First-principles data

DFT-PBEsol run on K2GeAs2 (space group Ibam) finished: theoretical band gap = 0.81 eV
AM05 run on ScAlGa2O6 (space group R3) finished: volume = 9.9 Å³ per atom
DFT-PBEsol run on orthorhombic TaVO4 (space group Cmmm) finished: formation energy = -2.62 eV per atom
DFT-PBE run on monoclinic Ta5TiN3 (space group Cm) finished: volume = 13.3 Å³ per atom
DFT-PBEsol run on hexagonal Ni7Si4 (space group P-6m2), +1% biaxial strain in the (0001) plane, other dimensions held finished: mean distance to the nearest neighbour = 2.301 Å, shortest distance from Si to its first shell of neighbours = 2.228 Å, longest distance from Si to its first shell of neighbours = 2.545 Å
mBJ run on monoclinic ordered ScIn0.5Ga0.5O3 (space group Cm) finished: theoretical smallest direct gap = 5.400 eV
PET-OMat-S (machine-learned potential) run on NiSBr, freestanding sheet, +6% uniaxial strain along a shortest lattice vector, other dimensions held finished: energy relative to the unstrained cell = 23.04 meV/atom, uniaxial stress, positive in tension = 4.466 N/m
PET-OMAD-S (machine-learned potential) run on tetragonal PdMg (space group P4/mmm) finished: lowest optical phonon at the zone centre (negative if imaginary) = 236.6 cm⁻¹
DFT-PBEsol run on orthorhombic TaNb5N6 (space group Pmm2), -1% biaxial strain in the (100) plane finished: energy relative to the unstrained cell = 5.258 meV/atom, mean in-plane stress, positive in tension = -7.571 GPa
r2SCAN+rVV10 run on tetragonal VTeF2 (space group P4/mmm) (remark: not the ground state) finished: net magnetic moment = 0.51 μB per atom
DFT-r2SCAN run on rhombohedral gallium fluoride (space group R-3c) finished: mean electron effective mass = 0.51 electron masses
DFT-PBE run on beta-cesium chloride finished: volume = 44.0 Å³ per atom [expt.: volume 43.24 Å³/atom (diffraction)]
DFT-r2SCAN run on rhombohedral TaWSi2 (space group R-3m) finished: formation energy = 0.31 eV per atom
DFT (LDA) run on monoclinic HfNbRe2 (space group C2/m) finished: density of states within about 0.2 eV of the Fermi level = 0.551 states/eV per atom, mean Fermi velocity = 5.966 10⁵ m/s
DFT-PBEsol run on rhombohedral ordered MnS0.5Se0.5 (space group R-3m), +2.4% biaxial strain in the (11-20) plane (remark: not the ground state) finished: lattice constant c = 18.02 Å, density = 5.444 g/cm³, mean distance to the nearest neighbour = 2.515 Å, shortest distance from Mn to its first shell of neighbours = 2.481 Å, longest distance from Mn to its first shell of neighbours = 2.669 Å, strain normal to the (11-20) plane = -1.395 %
MACE-MPA-0 (machine-learned potential) run on trigonal ordered CuIn0.5Ga0.5O2 (space group P-3m1) finished: elastic constant C44 = 27.29 GPa, Poisson's ratio (Hill average) = 0.347, longitudinal speed of sound in a polycrystal = 5.579 km/s, transverse speed of sound in a polycrystal = 2.697 km/s, elastic Debye temperature = 384.4 K
DFT-PBE run on rhombohedral B2AsSb (space group R3m) finished: theoretical smallest direct gap = 1.265 eV
PBE+D3(BJ) run on trigonal TaVS2Se2 (space group P3m1), on the lattice of TaMoS2Se2 finished: density of states within about 0.2 eV of the Fermi level = 0.608 states/eV per atom, spin polarisation near the Fermi level = -19.08 %, largest spin moment on one atom = 0.802 μB
DFT-PBE run on orthorhombic Ti3Ru2Al3 (space group Pmm2), +1.6% uniaxial strain along [100], other dimensions held finished: net magnetic moment = 0.09 μB per atom
DFT-PBE run on monoclinic TiTa2NbC4 (space group P2/m), +1.6% uniaxial strain along [010] finished: density of states within about 0.2 eV of the Fermi level = 0.334 states/eV per atom, energy relative to the unstrained cell = 4.377 meV/atom, uniaxial stress, positive in tension = 7.742 GPa
PET-OMAD-S (machine-learned potential) run on SnCd4S4Se (space group I-4m2) finished: lowest optical phonon at the zone centre (negative if imaginary) = -43.35 cm⁻¹
DFT-r2SCAN run on rhombohedral Na2Hf3Cl8 (space group R3m) finished: lattice constant a = 7.052 Å, lattice constant c = 20.72 Å, density = 4.829 g/cm³, mean distance to the nearest neighbour = 2.606 Å, shortest distance from Cl to its first shell of neighbours = 2.527 Å, longest distance from Cl to its first shell of neighbours = 2.817 Å
SevenNet-0 (machine-learned potential) run on cubic CoPtAl (space group F-43m) finished: shear modulus (Hill average) = 11.79 GPa, Young's modulus (Hill average) = 34.35 GPa, elastic constant C11 = 141.6 GPa, elastic constant C12 = 125.9 GPa, elastic constant C44 = 15.44 GPa, Poisson's ratio (Hill average) = 0.456
DFT-r2SCAN run on tetragonal cupric oxide (space group P42/mmc), +1.5% biaxial strain in the (001) plane finished: theoretical band gap = 0.00 eV
DFT-PBEsol run on TiSnS2Se2, freestanding sheet finished: density of states within about 0.2 eV of the Fermi level = 0.201 states/eV per atom
PET-OMAD-S (machine-learned potential) run on w-BN (space group P63mc), -0.8% biaxial strain in the (11-20) plane finished: volume = 5.8 Å³ per atom [expt.: unstrained BN (F-43m): volume 5.91 Å³/atom (diffraction)]
DFT (LDA) run on orthorhombic CsPbSnI5 (space group Fmmm) finished: bulk modulus = 20 GPa
MS2 run on cubic RuCoGa2 (space group Fm-3m) finished: theoretical band gap = 0.00 eV
PBE+D3(BJ) run on hexagonal ordered GaTe0.5Se0.5 (space group P-6m2), -1% uniaxial strain along [11-20] finished: volume = 27.1 Å³ per atom
DFT-HSE06 run on tetragonal ordered Sr0.5Ca0.5Zr0.5Ti0.5O3 (space group I-4) finished: theoretical smallest direct gap = 4.561 eV
DFT-PBEsol run on tetragonal ordered Hg0.8Mg0.2Se0.2Te0.8 (space group I-4) finished: volume = 32.5 Å³ per atom
DFT-PBEsol run on orthorhombic Mn2Fe3Ni7 (space group Fmmm), +1% biaxial strain in the (001) plane, other dimensions held finished: net magnetic moment = 1.49 μB per atom